Formula; Symmetry; System; Functional; Result; experiment
CO₂; I-4m2; -; PBEsol; static dielectric constant ε0 6.2; CO2 (Pa-3): static permittivity = 2.12 (polycrystal, 96% dense, time-domain reflectometry)
Li2Nb2Se3S; P3m1; -; RPA@r2SCAN; E_form -1.32 eV/atom; -
Mo₂WSe₆; Cm; under 0.5 GPa pressure; rVV10; minimum optical phonon frequency ω_min at the Γ point (imaginary modes negative) 106.9 1/cm; -
BaPtNiAs₂; I-4m2; -; v2-sregTM; density of states N(E) averaged over approximately EF ± 0.2 eV 0.771 states/eV per atom; -